r2SCAN+DMFT at 600 K with a fixed double counting run on mu-W6Fe7, double counting: fixed, bands: r2scan, kelvin: 600 finished: resistivity's change with a tenth of the assumed scattering rate = 32 %, paramagnet's electronic thermal conductivity at 600 K by DMFT = 19.6 W/(m K)
r2SCAN's bands fitted to HSE06's (with spin-orbit coupling) run on RaTe3 (space group P-421m), temperature: 600, bands: hse06, carriers: holes, doping: 19 finished: band gap of the bands used, in HSE06 with spin-orbit coupling = 1.40 eV
DFT (r2SCAN) run on zirconium monosilicide (ZrSi) (space group Fm-3m) finished: volume = 19.7 Å³/atom; vs expt.: ZrSi (Cmcm): volume 17.49 Å³/atom (diffraction)
DFT (r2SCAN) run on Pb2GeTa4O13(101) (space group P21) finished: surface energy = 0.87 J/m2